formula & space group & case & theory & remark & calculated smallest direct gap [eV] & measured \\
\hline
sodium lithium carbide (NaLiC2) & Imm2, No. 44 & (100) surface plane, 6.1 Å film & PBE & - & 3.403 & - \\
CdI2-type hafnium(IV) sulfide & - & 2D sheet, 4 layers & PBEsol & - & 1.786 & - \\
SiC & P-6m2 & sheet, 2 layers & HSE06 & - & 2.893 & bulk SiC (cubic, F-43m): smallest direct gap 6.0 eV (300 K) \\
GeBi2Te4 & R3m & sheet, 1 layer & PBEsol & - & 0.618 & bulk GeBi2Te4 (R-3m): band gap 0.2 eV \\
wurtzite-derived magnesium germanium nitride(100) slab & - & 8.2 Å film & LDA & - & 1.421 & MgGeN2 (Pna21): band gap 4.28 eV (film, optical transmittance) \\
InY2AlN4 & P3m1 & - & HSE06@PBE & - & 2.086 & - \\
R-diniobium pentoxide(110) slab & - & 7.3 Å film & LAK & - & 3.584 & bulk Nb2O5 (orthorhombic, Pbam): band gap 3.5 eV \\
copper monochloride & P4_2/ncm, No. 138 & - & HSE06 & - & 3.695 & CuCl (F-43m): band gap 3.3 eV (approximate) \\
In3Ga3S2Se4 & Cm, No. 8 & 2D sheet, 1 layer & r2SCAN+D3(BJ) & - & 2.224 & - \\
Ga3Te2Se & Cm, No. 8 & 2D sheet, 2 layers & HSE06@PBE & - & 1.867 & Ga3Te2Se (alloy, C2/m): band gap 1.78 eV (nanostructure, room-temperature photoluminescence) \\
wurtzite AlP & P63mc & (10-10) surface, 6.7 Å film & HSE06 & - & 2.963 & bulk AlP (phase not stated): smallest direct gap 3.62 eV (77 K) \\
rubidium lithium sulfide (RbLiS) & P4/nmm, No. 129 & - & PBEsol & - & 2.930 & - \\
calcium hydride bromide & P4/nmm, No. 129 & 2D sheet, 3 layers & r2SCAN+D3(BJ) & - & 4.649 & - \\
Sn2SSe(100) slab & Pmn2_1, No. 31 & 6.2 Å film & LDA & - & 0.937 & - \\
chalcopyrite copper aluminium disulphide & I-42d, No. 122 & - & GLLB-SC & - & 3.622 & band gap 3.5 eV (optical absorption and thermoreflectance) \\
GaBAs2(11-20) slab & P3m1, No. 156 & 3.7 Å film & PBE & - & 1.488 & - \\
In3GaTeSe3 & Cm, No. 8 & 2D sheet, 2 layers & PBEsol+D3(BJ) & - & 1.035 & - \\
scandium palladium antimonide (ScPdSb) & - & (110)-oriented slab, about 9 Å thick (on the ordered crystal's own axes) & PBEsol & doubtful: the gap is so narrow that the bands may be crossed or inverted & 0.069 & - \\
hexagonal diamond Si & P63/mmc & (0001) surface, 6.3 Å film, hydrogen-capped & HSE06@PBE & - & 2.488 & bulk Si (Fd-3m): smallest direct gap 3.48 eV \\
Be3ZnSTeSe2 & Cm & (010) surface, 15.2 Å film & HSE06@PBE & - & 2.516 & - \\
tantalum niobium oxide (TaNbO5) & Cm, No. 8 & (010) surface plane, 9.6 Å film & AM05 & - & 1.996 & - \\
monoclinic copper germanium sulphide(010) slab & - & 11.2 Å film & r2SCAN & - & 0.742 & bulk Cu2GeS3 (Cc): band gap 1.59 eV (exciton photoluminescence) \\
magnesium tin oxide (MgSn5O6) & Pmm2, No. 25 & 2D sheet, 2 layers & HSE06@PBE & - & 2.316 & - \\
SnPtS2Se2 & P2/m, No. 10 & - & HSE06@PBE & - & 0.973 & - \\
Ge4Si & C2/m & - & GLLB-SC & - & 0.578 & Si0.2Ge0.8 (hexagonal (lonsdaleite, 2H) random alloy, P63/mmc): band gap 0.57 eV (nanostructure, 4 K, photoluminescence) \\
SnSeS & - & (110)-oriented slab, about 8 Å thick ({100} on the underlying cubic axes) & PBE & - & 0.697 & - \\
α-cristobalite silicon(IV) oxide(100) slab & P4_12_12, No. 92 & 7.5 Å film & PBE & - & 6.172 & bulk SiO2 (P42/mnm): optical gap 8.75 eV (single crystal, 290 K, optical absorption threshold) \\
aluminium trichloride & C2/m, No. 12 & 2D sheet, 1 layer & PBE0@PBE & - & 7.881 & - \\
InGaAsSb(11-20) slab & P3m1, No. 156 & 6.4 Å film & PBEsol & - & 0.773 & - \\
CdI2-type nickel(IV) oxide & - & 2D sheet, 2 layers & r2SCAN+rVV10 & - & 1.774 & - \\
GaAlNP(11-20) slab & P3m1, No. 156 & 7.0 Å film & HSE06 & - & 2.027 & - \\
Ge3Si & P3m1 & (11-20) surface, 9.9 Å film, hydrogen-capped & PBE & - & 1.373 & - \\